Calculated properties

Formula; Space group; Case; experiment; Theory; Result
rhombohedral HfS2; R-3m, #166; at a pressure of 0.5 GPa; -; optB88-vdW; theoretical smallest valence-to-conduction band gap at the same k-point 1.807 eV
BiO2; C2/c; +2% uniaxial strain along [001]; unstrained BiO2 (C2/c): band gap 2.0 eV (powder); HSE06 hybrid DFT; "theoretical smallest valence-to-conduction band gap at the same k-point 2.300 eV; E_strain 1.585 meV per atom; stress along the uniaxial loading direction (positive for tension) 2.675 GPa"
trigonal Cd3Se2Te; P3m1, #156; -; -; r2SCAN+SOC; theoretical smallest valence-to-conduction band gap at the same k-point 0.309 eV
TlGa4AlP6; P3m1; -; -; r2SCAN+SOC; theoretical smallest valence-to-conduction band gap at the same k-point 1.111 eV
orthorhombic RbSc2Cl7; Cmmm, #65; (001) plane strained biaxially by +1.5%; -; evGW@r2SCAN; theoretical smallest valence-to-conduction band gap at the same k-point 6.619 eV
monoclinic CdZn2SeTe2; P2, #3; -; -; LAK; theoretical smallest valence-to-conduction band gap at the same k-point 1.165 eV
Hf2SnSSe5; P3m1; -; -; HSE06 hybrid DFT; theoretical smallest valence-to-conduction band gap at the same k-point 1.763 eV
CsRbV2N4; F-43m; +2% uniaxial strain along [110]; -; GLLB-SC; theoretical smallest valence-to-conduction band gap at the same k-point 1.229 eV
rhombohedral Al2B3N5; R3m, #160; (0001) plane strained biaxially by -2.25%; -; DD-RSH-CAM; theoretical smallest valence-to-conduction band gap at the same k-point 5.815 eV
tetragonal In2BP3; I-4m2, #119; (001) plane strained biaxially by -2.4%; -; HSE06 hybrid DFT; theoretical smallest valence-to-conduction band gap at the same k-point 0.966 eV
wurtzite CdTe; -; (11-20) plane strained biaxially by +1.5%, remaining dimensions unchanged; CdTe (wurtzite, P63mc): band gap 1.53 eV (nanostructure, micro-photoluminescence); PBEsol+SOC; theoretical smallest valence-to-conduction band gap at the same k-point 0.176 eV
rhombohedral Ga2AlB2As5; R3m, #160; -; -; r2SCAN0+SOC; theoretical smallest valence-to-conduction band gap at the same k-point 1.637 eV